Calculated properties

With DFT-r2SCAN, we obtain for Ba2NiAg3Si2 in P3m1 (at 6 GPa) a lattice parameter a of 4.298 Å, a c of 10.93 Å, a volumetric mass density of 6.774 g/cm³, a mean nearest-neighbor separation of 2.671 Å, a minimum first-shell distance around Ag of 2.547 Å and a longest Ag–X distance (X = first-shell neighbor) of 2.753 Å.
Calculations on tetragonal InFe$_{7}$N$_{2}$ in P4/mmm with N12-SX yield a calculated band gap E$_{g}$ of 0.00 eV.
With vdW-DF2, we obtain for tetragonal Co$_{3}$Mn in P4/mmm a volume per atom of 12.1 Å3/atom.
Calculations on orthorhombic Ge$_{4}$SeTe$_{3}$ in Pmc2$_{1}$ (ε$_{biax}$ = +1.5% in the (001) plane) with evGW0@r2SCAN yield a calculated band gap E$_{g}$ of 0.58 eV.
With CHGNet 0.3.0 (machine-learned potential), we obtain for Ag3Zn6Ga2BO12 in I222 (+0.75% biaxial strain in the (010) plane) an E(ε) − E(0) of 0.395 meV per atom and a ⟨σ$_{∥}$⟩ (tension positive) of 0.671 GPa.
With DFT-r2SCAN, we obtain for tetragonal Au$_{6}$NiPd in I4/mmm (remark: doubtful: it includes the strain energy of another functional's geometry) a ΔE$_{f}$ of 0.04 eV per atom.
With DFT (LDA), we obtain for hexagonal Ta$_{3}$WTe$_{8}$ in P$\bar{6}$m2 a calculated band gap E$_{g}$ of 0.00 eV.
With DFT (LDA), we obtain for orthorhombic Ni$_{2}$Te in Cmcm a density of electronic states g(E) within roughly 0.2 eV on either side of the Fermi level of 1.272 states/eV per atom.
When C3H5N9 (P-1) at ambient pressure is measured, the volume is 9.92 Å³/atom (150 K, diffraction). With HSE06+D3, we obtain for C3H5N9 in P-1 (at 1.5 GPa) a volume per atom of 9.0 Å3/atom.
Calculations on CuSn3O4 in P4mm with r2SCAN+rVV10 yield a volume per atom of 16.2 Å3/atom.
With r2SCAN+D3(BJ), we obtain for tetragonal PI$_{5}$ in P4/nmm a ΔE$_{f}$ of -0.18 eV per atom.
Calculations on HfZrSe2Te2 in C2/m with r2SCAN+D3(BJ) yield a bulk modulus K of 28 GPa.
As measured, unstrained ZnGeN2 (Pna21) has a volume of 11.40 Å³/atom (diffraction). With PET-MAD-S 1.6 (machine-learned potential), we obtain for β-NaFeO2-type ZnGeN$_{2}$ (uniaxial strain ε = -1% along [001]) a volume per atom of 11.3 Å3/atom.
Calculations on C49 ZrSi$_{2}$ (uniaxial strain ε = +0.75% along [100]) with DFT-PBEsol (remark: doubtful: the k-mesh, or the interpolation on it, may be too coarse) yield a density of electronic states g(E) within roughly 0.2 eV on either side of the Fermi level of 0.237 states/eV per atom.
With AM05, we obtain for tetragonal AuMgCaSi$_{2}$ in I$\bar{4}$m2 a volume per atom of 19.0 Å3/atom.
With DFT-PBEsol, we obtain for Pb4HgO5 in I4/m (remark: doubtful) a mean nearest-neighbor separation of 2.320 Å.
Calculations on monoclinic Ni$_{2}$Ir$_{4}$W$_{5}$Mo in Cm with SOGGA yield a calculated band gap E$_{g}$ of 0.00 eV.
Calculations on Mg4Zn3O7 in R-3m (-2% biaxial strain in the (0001) plane) with DFT-r2SCAN yield a m$_{h}$* (harmonic average over directions) of 1.218 m_e, an E(ε) − E(0) of 9.817 meV per atom and a ⟨σ$_{∥}$⟩ (tension positive) of -8.364 GPa.
With DFT-PBEsol, we obtain for orthorhombic Ag$_{2}$SiTe$_{3}$ in Imm2 a volume per atom of 29.5 Å3/atom.
Calculations on orthorhombic AlCoPt in Pnma with DFT-r2SCAN (remark: doubtful) yield a total energy with respect to the C2/m structure of 57.06 meV per atom.
With DFT-r2SCAN, we obtain for orthorhombic Co$_{10}$TiTa in Pmmm (remark: doubtful) a volumetric mass density of 9.795 g/cm³, a mean nearest-neighbor separation of 2.450 Å, a lattice parameter a of 3.525 Å, a lattice constant b of 3.574 Å, a c of 11.01 Å and an average of the 12 shortest interatomic distances from the Co site of 2.531 Å.
Calculations on monoclinic Sn$_{3}$CdMg$_{2}$O$_{6}$ in Cm (strained +2.25% in shear between [100] and [010]) with vdW-DF2 yield an E(ε) − E(0) of 0.224 meV per atom and a τ$_{shear}$ of 0.162 GPa.
With DFT-PBEsol, we obtain for Mg3RuPd2InGa2 in Amm2 (remark: without LO-TO splitting) a highest-frequency Γ mode without LO–TO splitting of 281 1/cm.
Calculations on monoclinic ZnCa$_{2}$NSb in P2$_{1}$/m (ε$_{biax}$ = -0.5% in the (100) plane) with DFT-r2SCAN yield an E(ε) − E(0) of 0.432 meV per atom and a ⟨σ$_{∥}$⟩ (tension positive) of -0.562 GPa.